Simulation summary

GGA-PBE predicts that Sr5Sb3O12 (P-1) (-0.8% uniaxial strain parallel to [010]) has an average DOS within approximately ±0.4 eV of the Fermi level of 0.095 states/eV per atom, a strain energy per atom of 0.423 meV atom⁻¹ and a uniaxial stress (+ tensile, − compressive) of -1.034 GPa. PET-MAD-S 1.6 (machine-learned potential) predicts that Ag6AlBi (Pmm2) has an average volume per atom of 18.7 Å³ per atom. PET-OMAD-S (machine-learned potential) predicts that MgCdSSe (Pmm2) (-1% biaxial strain in the (001) plane) has a strain energy per atom of 0.674 meV atom⁻¹ and a mean in-plane normal stress in the tension-positive convention of -0.437 GPa. GGA-PBEsol predicts that BaSrRu2O6 (Amm2) (biaxially strained by +1.2% in the (001) plane) has an average DOS within approximately ±0.2 eV of the Fermi level of 0.623 states/eV per atom, a strain energy per atom of 3.367 meV atom⁻¹ and a mean in-plane normal stress in the tension-positive convention of 3.918 GPa. GGA-PBEsol predicts that Hf3VO8 (Cmmm) (with the lattice vectors of Hf3ZrO8) has an average distance from each atom to its closest neighbor of 2.150 Å and an average V-site bond length (8 nearest neighbors) of 2.135 Å. PBE+U predicts that AlTaO4 (Cm) (with the lattice vectors of VTaO4) has a theoretical VBM–CBM gap of 3.29 eV. GGA-PBE gives Mg2ZnO3 (Immm) (biaxially strained by +3% in the (001) plane) an effective mass of electrons of 0.28 m_0. PBE0 predicts that InGaAlSb3 (P3m1) (biaxially strained by +0.5% in the (0001) plane) has a theoretical VBM–CBM gap of 0.00 eV. AM05 gives Hf3ZrO8 (P-4m2) (-1.6% biaxial strain in the (100) plane) a theoretical VBM–CBM gap of 4.17 eV. PBE+D3(BJ) predicts that W3MoS4Te4 (Pm) (+1% uniaxial strain parallel to [010]) has an average DOS within approximately ±0.4 eV of the Fermi level of 0.325 states/eV per atom, a strain energy per atom of 0.959 meV atom⁻¹ and a uniaxial stress (+ tensile, − compressive) of 1.454 GPa. GGA-PBE gives ScAlGa6O12 (P1) (+0.75% biaxial strain in the (001) plane) a maximum distance from Ga to its first-shell neighbors of 2.303 Å and a strain perpendicular to the (001) plane of -0.539 %. GGA-PBE gives Ba3CaH8 (Pm-3m) a directionally averaged hole effective mass (harmonic mean) of 0.379 m_0, an isotropic shear modulus μ (Hill approximation) of 19.82 GPa, a Hill Young's modulus EH of 48.95 GPa, a c11 of 57.14 GPa and a c12 of 17.63 GPa. GGA-PBEsol predicts that Sr2BN2I (R-3m) (remark: without LO-TO splitting) has a highest Γ-point phonon frequency of 1717 cm^-1. GW (G0W0 from PBE) predicts that rhombohedral WS2 (at 0.5 GPa) has a theoretical VBM–CBM gap of 1.38 eV. In experiments on WS2 (3R, R3m) at ambient pressure, the optical gap is 2.07 eV. PBE+D3 gives wurtzite BN (-1% uniaxial strain parallel to [11-20]) an average volume per atom of 5.9 Å³ per atom. Experiment gives unstrained BN (F-43m) a volume of 5.91 Å³/atom (diffraction). GGA-PBEsol predicts that In3P2Sb (P3m1) (biaxially strained by -2% in the (0001) plane) has a strain perpendicular to the (0001) plane of 1.249 %.